Computed values

Al3Au2Zn (Pn-3m) by r2SCAN => formation energy from the elements -0.39 eV/atom
V2Cr3Ru (R-3m) by PBEsol => formation energy from the elements 0.07 eV/atom
Mo2S4Ta (C2/m) by MS-PBEl => formation energy from the elements -0.61 eV/atom
BiLaMg2O6 (R3), R3 ordered phase, 50% dissimilar pairs by MACE-MPA-0 (machine-learned potential) => formation energy from the elements -2.36 eV/atom
PtTa (Pm-3m) by PET-OMat-S (machine-learned potential) => formation energy from the elements -0.31 eV/atom
PdTe (F-43m) by r2SCAN => formation energy from the elements -0.17 eV/atom [observed: PdTe (P63/mmc): formation enthalpy -39 kJ/mol (298 K)]
V3Mo3Ge2 (Pmm2) by r2SCAN => formation energy from the elements -0.33 eV/atom
Cd2Pb2SnTe5 (R3m) by MACE-MPA-0 (machine-learned potential) => formation energy from the elements -0.36 eV/atom
Cr13Sn3 (Pm-3m) by PBEsol (remark: doubtful) => formation energy from the elements 0.21 eV/atom
Cd5Cu (Cmmm) by SCAN+rVV10 (remark: doubtful: it includes the strain energy of another functional's geometry) => formation energy from the elements 0.09 eV/atom
Ga2IrLa (Cmcm) by r²SCAN+rVV10+SOC (remark: doubtful: it includes the strain energy of another functional's geometry) => formation energy from the elements -0.79 eV/atom
Ti2Fe2Rh2InAl (P-4m2) by PBEsol => formation energy from the elements -0.59 eV/atom
Ir2Ni2Pt3 (R3m) by PBEsol => formation energy from the elements 0.02 eV/atom
Ir2RuSi2 (P-3m1) by r2SCAN => formation energy from the elements -0.59 eV/atom
As3Ga5N2 (R3m) by PBEsol => formation energy from the elements -0.12 eV/atom
Cl6CsHgIn (P312) by PBEsol => formation energy from the elements -1.21 eV/atom
C8H9FN2O3 (P-1) by r²SCAN+D4 => formation energy from the elements -0.47 eV/atom
LaCN2F (Cmcm) by SevenNet-0 (machine-learned potential) => formation energy from the elements -1.75 eV/atom
AlCdCuSe3 (Cm) by PBEsol => formation energy from the elements -0.56 eV/atom
NiRu3Si4 (R3) by vdW-DF2 (remark: doubtful: it includes the strain energy of another functional's geometry) => formation energy from the elements -0.17 eV/atom
molybdenum digermanide (P6222) by PET-OMAD-S (machine-learned potential) => formation energy from the elements -0.23 eV/atom
Au3Sc2Y (P4/mmm) by HSE06 (remark: doubtful: it includes the strain energy of another functional's geometry) => formation energy from the elements -0.86 eV/atom
tetragonal molybdenum monoboride by r2SCAN => formation energy from the elements -0.53 eV/atom [observed: formation enthalpy -103.9 kJ/mol (powder, 298 K)]
HgMg3Te5Zn (R3m) by PBEsol => formation energy from the elements -0.58 eV/atom
Hf5Ta2 (C2/m) by r2SCAN => formation energy from the elements 0.13 eV/atom
IrS4Sn (P2/m) by rVV10 => formation energy from the elements -0.49 eV/atom
CuScTe2 (I-42d) by PBEsol => formation energy from the elements -0.57 eV/atom
Au3Mo4O12 (Im-3) by HSE06 (remark: doubtful: it includes the strain energy of another functional's geometry) => formation energy from the elements -1.16 eV/atom
Au8Nb3Ta (Immm) by PBEsol => formation energy from the elements -0.18 eV/atom
GaIn3O16Ta4 (C2) by r2SCAN => formation energy from the elements -2.66 eV/atom
Ru3Si2Zn (P4/mmm) by r2SCAN => formation energy from the elements -0.49 eV/atom
Fe3N4Ni (P-43m) by RPA@PBEsol (remark: doubtful: it includes the strain energy of another functional's geometry) => formation energy from the elements 0.18 eV/atom